First-principles data

[DFT (PBEsol)] CaF2 in Fm-3m, at 16 GPa: cell volume per atom = 12 Å^3/atom [observed: CaF2 (Fm-3m) at ambient pressure: volume = 13.59 Å³/atom (diffraction)]
[AM05] B2 ZnY: cell volume per atom = 22 Å^3/atom [observed: volume = 22.90 Å³/atom (diffraction)]
[Stillinger-Weber (force field)] CdSe (cadmium selenide) in Cmc2₁: cell volume per atom = 28 Å^3/atom [observed: CdSe (P63mc): volume = 28.05 Å³/atom (diffraction)]
[r2SCAN+SOC] TiRuAl₂ in F4̄3m: cell volume per atom = 14 Å^3/atom